Q: What does DFT-HSE06 give for Nd2CoO4 [I4/mmm]?
A: The net magnetization is 1.29 Bohr magnetons per atom.

Task: estimate the PBEsol+DMFT result for Y2PdZnO6 [R-3].
Answer: long-time d-shell moment in the paramagnet (maximum over sites) 0.033 Bohr magnetons and largest instantaneous d-electron local moment 1.107 Bohr magnetons

Task: estimate the DFT-r2SCAN result for Hf2MnNi3 [R-3m].
Answer: E_f -0.42 eV/atom

Q: What does LAK give for Hg3STe2 [Imm2]?
A: The cell volume per atom is 34.3 A^3/atom.

Task: estimate the OFR2 result for PdNb2Se6 [C2/m] (+1.5% biaxial strain in the (100) plane, other dimensions held).
Answer: density of states within about 0.2 eV of the Fermi energy 0.571 states/eV per atom

Task: estimate the DFT-HSE06 result for TiAu2In [P4/mmm].
Answer: lowest optical phonon frequency at Γ (imaginary shown as negative) 59.64 cm-1

Q: What does SCAN+rVV10 give for double perovskite Cs2NaSmCl6?
A: The cell volume per atom is 30.6 A^3/atom.

Q: What does DFT-PBEsol give for WMn2Zn [P4/mmm]?
A: The density of states within about 0.2 eV of the Fermi energy is 0.910 states/eV per atom, the average Fermi velocity is 1.576 10⁵ m/s, the spin polarisation in the vicinity of the Fermi level is -68.73 %, the Hill shear modulus is 103.8 GPa, the VRH Young's modulus is 268.1 GPa and the C11 is 333.8 GPa.

Task: estimate the DFT-r2SCAN result for Cu2CdGeSe2Te2 [Fmm2] (-1.6% [100] uniaxial strain).
Answer: lattice parameter a 8.314 Å, unit-cell parameter b 8.492 Å, unit-cell parameter c 11.64 Å, theoretical density 5.861 g/cm^3, ⟨d_NN⟩ 2.495 Å and minimum distance from Te to its nearest neighbors 2.551 Å

Q: What does DFT-PBEsol give for CaSn2S3 [P-3m1] (at 4.5 gigapascals)?
A: The cell volume per atom is 22.2 A^3/atom.

Task: estimate the vdW-DF-cx result for Ba2Ag2Te2Se [C2/m].
Answer: calculated smallest direct gap 1.338 eV

Task: estimate the DFT-r2SCAN result for dizirconium carbide (Zr2C) [P-3m1] (lattice fixed to that of Ti2C).
Answer: density of states within about 0.2 eV of the Fermi energy 0.655 states/eV per atom and average Fermi velocity 3.889 10⁵ m/s

Q: What does DFT-HSE06 give for sodium tin trichloride (NaSnCl3) [P1] (lattice fixed to that of AgSnCl3)?
A: The calculated bandgap is 3.69 eV.

Task: estimate the DFT-PBEsol result for Fr2HfH6 [P-3m1].
Answer: harmonic average of the effective mass of holes over crystal directions 0.649 m₀

Task: estimate the mBJ result for beta-NaFeO2-type zinc germanium nitride (-1% [001] uniaxial strain).
Answer: electron effective mass 0.25 m₀

As measured, N2 (Pa-3) has an optical gap of 8.5 eV (film, 6 K, VUV absorption).
Task: estimate the HSE06+D3 result for nitrogen (N) [C2/m] (at 0.5 gigapascals).
Answer: calculated bandgap 9.40 eV

Task: estimate the DFT-r2SCAN result for K2Sc2O2TeS [Pmm2].
Answer: cell volume per atom 25.8 A^3/atom

Q: What does optB88-vdW give for ordered TiSe1.5Te0.5 [R3m] (remark: doubtful: it includes the strain energy of another functional's geometry)?
A: The E_f is -0.94 eV/atom.

Task: estimate the r2SCAN+D3(BJ) result for TiVPtS6 [Cm] (biaxial ε_∥ = -2%, (010) plane).
Answer: largest local magnetic moment (spin contribution) 1.181 Bohr magnetons, strain energy 5.378 meV atom⁻¹ and average in-plane stress (σ_xx + σ_yy)/2 (tensile > 0) -2.266 GPa

Task: estimate the DFT-PBEsol result for osmium tetraphosphide (OsP4) [C2221] (remark: without LO-TO splitting).
Answer: highest-frequency Γ mode without LO–TO splitting 536 cm-1

Q: What does LAK give for Sn3SeTe2 [P-3m1] (+1% uniaxial strain along [0001], other dimensions held)?
A: The strain energy is 0.610 meV atom⁻¹ and the uniaxial stress σ (positive in tension) is 0.608 GPa.

Measurements on unstrained Fe3Ga (Fm-3m) find an ordered moment of 1.5 μB (for Fe, 298 K, site A).
Task: estimate the TASK result for D019 Fe3Ga (+2% [0001] uniaxial strain).
Answer: density of states within about 0.2 eV of the Fermi energy 0.665 states/eV per atom, spin polarisation in the vicinity of the Fermi level -47.31 % and largest local magnetic moment (spin contribution) 2.626 Bohr magnetons

Q: What does DFT-r2SCAN give for Nb3FeCu [Fmmm]?
A: The density of states within about 0.2 eV of the Fermi energy is 1.108 states/eV per atom.

Experimentally, unstrained SrTiO3 (cubic perovskite, Pm-3m) has a band gap of 3.2 eV.
Task: estimate the LDA (VWN) result for cubic strontium titanate (biaxial ε_∥ = -1.2%, (111) plane).
Answer: calculated bandgap 1.78 eV